Calculated properties

Y₅Si₃ [#193], at 300 kelvin
functional: DFT-r2SCAN
median mean free path of heat-carrying phonons: 58 nm
median heat-carrier speed: 3.4 km s⁻¹
τ_median of heat-conducting phonons: 15 ps

rhombohedral trinickel disulphide
functional: DFT-r2SCAN
volume: 13 Å³ per atom
measured: volume 13.50 Å³/atom (diffraction)